First-principles data

formula  space group  case  measured  functional  V/N [Å3/atom]
BaMg2P2  I4/mmm, No. 139  -  -  DFT-PBEsol  23.3
Hf2TiMnAl3  P6mm, No. 183  ε_[11-20] = -1%, uniaxial  -  MACE-MPA-0 (machine-learned potential)  17.1
CaAg2SiSe4  I222, No. 23  -  -  TM  23.5
BAl3Sb4  R3m, No. 160  -  -  PET-MAD-S 1.6 (machine-learned potential)  26.6
Sr2BaAl  P4mm, No. 99  -  -  vdW-DF  44.0
HgIn2Te3Se  Cm, No. 8  -  -  PET-OMAD-S (machine-learned potential)  33.2
TaNbP2  Pmm2  -  -  DFT-PBEsol  15.5
K2NaRhI4Br2  C2/m, No. 12  -  -  DFT (LDA)  33.0
B4PAsSb2  Amm2, No. 38  biaxial ε∥ = -1.5%, (010) plane  -  vdW-DF3-opt2  14.9
Ta  Im-3m  -  volume = 18.06 Å³/atom (diffraction)  mBEEF  17.3
BaCaPd2Al4  Amm2, No. 38  -  -  DFT-PBEsol  21.7
SrCuO2  Cmcm, No. 63  at 7.5 gigapascals  -  DFT-HSE06  13.3